Computed values

Experiment gives GaAgTe2 (I-42d) a band gap of 1.32 eV (chalcopyrite, direct) and a band gap of 1.32 eV. Calculations on GaAgTe2 [I-42d, #122] with HSE06 yield a calculated lowest direct bandgap of 1.23 eV and a calculated band gap with SOC of 1.01 eV.